First-principles data

r²SCAN gives PtCuPS<sub>2</sub> (Cmc2<sub>1</sub>) (remark: without LO-TO splitting) an ω<sub>max</sub>(Γ) of 481 1/cm.
r²SCAN predicts that TiPbF<sub>6</sub> (R-3m) (remark: without LO-TO splitting) has an ω<sub>max</sub>(Γ) of 625 1/cm.
r²SCAN+rVV10 predicts that Cs2TiAs2 (Ibam) (remark: without LO-TO splitting) has an ω<sub>max</sub>(Γ) of 367 1/cm.
r²SCAN gives zinc tetracyanonickelate(II) (P4<sub>2</sub>/mmc) (remark: without LO-TO splitting) an ω<sub>max</sub>(Γ) of 2273 1/cm. Experimentally, ZnNi(CN)4 (P42/mcm) has a highest zone-centre phonon of 2214 cm⁻¹ (powder, Raman spectroscopy).